Simulation summary

At the r2SCAN meta-GGA level, MnIrBe2 (Fm-3m) shows a theoretical density of 10.30 g/cc, an energy relative to competing phases of -22 meV/atom, a cohesive energy of the solid of 5.02 eV per atom and a Fermi-level density of states of 0.21 per eV per atom.
At the r2SCAN+U level, InTiO3 (P63/mcm) shows a net spin moment of 0.00 μB per atom.
At the r2SCAN+U level, FeAlO3 (C2/m) shows a heat of formation of -2.50 eV per atom.
According to r2SCAN+rVV10, ErH2(BH4) (P21/c) (no spin) has a theoretical density of 4.59 g/cc.
At the r2SCAN+rVV10 level, CoS2 (Pa-3) shows a heat of formation of -0.50 eV per atom. In the lab, CoS2 (Pa-3) shows a formation enthalpy of -153 kJ/mol, or -0.529 eV per atom.
According to r2SCAN meta-GGA, the (001) surface of NaInS2 (P-4m2) has a surface energy σ of 0.39 J/m^2.
At the r2SCAN meta-GGA level, YFeIr (Imma) shows an anisotropy field μ0H_A (self-consistent r2SCAN) of 10.8 T, a self-consistent magnetic hardness factor κ at the r2SCAN level of 2.98, an upper bound on the magnetic energy product calculated self-consistently with r²SCAN of 73 kJ/m³ and a magnetic polarization (J = μ_0M) from r2SCAN of 0.60 T.
At the r2SCAN meta-GGA level, Nb5MoSb2 (I4/mcm) shows a net spin moment of 0.00 μB per atom.
At the r2SCAN+D4 level, GeAsSe (P-3m1) shows a theoretical density of 5.13 g/cc, an energy relative to competing phases of 63 meV/atom and a Fermi-level density of states of 0.05 per eV per atom. Experiment gives GeAsSe (orthorhombic) a density of 5.03 g/cm³ (calculated from X-ray cell).
At the r2SCAN meta-GGA level, Ca2La3Ge5 (C2221) shows an average volume per atom of 26.7 Å^3/atom.
At the r2SCAN meta-GGA level, Ti3CrCo4Si4 (Pm) shows a highest Γ-point phonon frequency without LO–TO splitting of 462 1/cm.
At the r2SCAN meta-GGA level, Rb2FeAl3 (C2/m) shows a heat of formation of -0.06 eV per atom.